DFT results

Formula; Symmetry; Case; observed; Theory; Remark; Computed band gap [eV]
Al3PAsSb; C2221; at 3 GPa; -; hybrid DFT (HSE06); -; 1.8
Ba2PtAu; Amm2; at 3 GPa; -; DFT (PBEsol); -; 0.0
SrCdSn2O6; #146; -; -; hybrid DFT (HSE06); -; 3.2
HfSnS4; #156; (0001) biaxial strain, ε = +0.75%; -; DFT (LDA); -; 1.0
Na2HfBrI5; #107; -; -; hybrid DFT (HSE06); -; 2.9
AlN; Fm-3m; -3% biaxial strain in the (110) plane, other dimensions held; unstrained AlN (wurtzite, P63mc): band gap 6.2 eV (300 K, direct); hybrid DFT (HSE06); -; 5.8
LaCuZn2Al; #44; -; -; hybrid DFT (HSE06); -; 0.0
Cd3HgSTe3; Pm; -; -; r2SCAN-L; -; 0.4
Sc4SSeTe4; Pm; -; -; HISS; -; 1.5
monoclinic AgCNS; -; under an applied pressure of 12 GPa; AgCNS (C2/c): band gap 3.4 eV (powder, nanostructure, diffuse reflectance); DFT (r2SCAN); -; 2.1
Hf2NbSn; #123; -; -; DFT (r2SCAN); -; 0.0
MgS; #136; -; -; DFT (r2SCAN); -; 4.1
CdZn7Se2Te6; #25; -; -; optB88-vdW; -; 1.0
MgMnSi; #129; -; -; rSCAN; not the ground state; 0.0
SrInAlGe2; #156; -; -; HISS; -; 0.0
LuScO4; #8; -; -; PBEsol+U; -; 3.5
VCuSe2; #186; -; -; HISS; doubtful: the run may have ended in a false, metastable or unconverged electronic or spin state; 0.6
SrRu2Si2; #139; -; -; hybrid DFT (HSE06); -; 0.0
ordered ScTe0.5Se0.5; #160; -; -; hybrid DFT (HSE06); -; 0.0
Y6Zn3HgIn2; #107; -; -; DFT (LDA); -; 0.0
PdNi2Al; #123; under an applied pressure of 5 GPa; -; HSE12; doubtful: the cell isn't fully relaxed; 0.0
Zr6WPt; I4/mmm; -; -; optPBE-vdW; -; 0.0
CaAl2C2; #164; under an applied pressure of 2 GPa; -; DFT (PBEsol); -; 0.8
ordered Hg0.75Cd0.25Se; #160; using the Hg3ZnSe4 cell parameters; -; hybrid DFT (HSE06); -; 0.2
HfZrVN3; #156; -; -; hybrid DFT (HSE06); "not the ground state; doubtful"; 0.0
Ba2ZnO3; #15; -; -; hybrid DFT (HSE06); -; 4.4
Ba4PbO5; #79; (001) biaxial strain, ε = +1%; -; GW (G₀W₀@HSE06); -; 3.8
AsN2F5; #71; -; -; HSE06+D3(BJ); -; 6.9
MnCo2Sn3; #65; +2% biaxial strain parallel to (100), zero out-of-plane strain; -; DFT (PBEsol); -; 0.0
ordered Zn0.75Cd0.25Sb2; #1; -; -; hybrid DFT (HSE06); -; 1.2
Zr5Si; #65; using the Ta5Si cell parameters; -; DFT (r2SCAN); -; 0.0
Al3N2As; P63mc; on the lattice of Ga3N2As; -; hybrid DFT (HSE06); -; 0.0